First-principles data

Formula, Space group, Case, observed, Method, Atomic volume [Å³/atom]
SnSi7, Pm, -, -, MACE-MPA-0 (machine-learned potential), 22
SnSi3C2Ge2, Pmm2, -, -, DFT (PBEsol), 16
TiCsBr3, P63/mmc, +1% uniaxial deformation along [1-100], unstrained TiCsBr3 (P63/mmc): volume 32.27 Å³/atom (diffraction), MACE-MPA-0 (machine-learned potential), 34
Pb3SnS2Se2, Pmmm, -, -, PET-OMAD-S (machine-learned potential), 27
YSc6N7, C2/m, +1% biaxial strain in the (010) plane, -, MACE-MPA-0+D3(BJ) (machine-learned potential), 12
cubic perovskite ZrBaO3, -, -0.75% biaxial strain parallel to (001), unstrained ZrBaO3 (Pm-3m): volume 14.73 Å³/atom (diffraction), rigid-ion Morse (force field), 15
TlCl, F-43m, -, TlCl (Pm-3m): volume 29.68 Å³/atom (diffraction), DFT (PBE), 47
La2RuVO6, P4/mmm, at 5 GPa, -, DFT (PBE), 12
V6GeSi, Pm-3, -0.5% uniaxial strain along [001], -, PET-OMat-S (machine-learned potential), 13
BiCs3, Fm-3m, at 2 GPa, -, DFT (PBE), 46
ZnHg2Cd2Te5, Imm2, -, -, DFT-LDA, 32
Sc5BN6, P3m1, -, -, r2SCAN meta-GGA, 13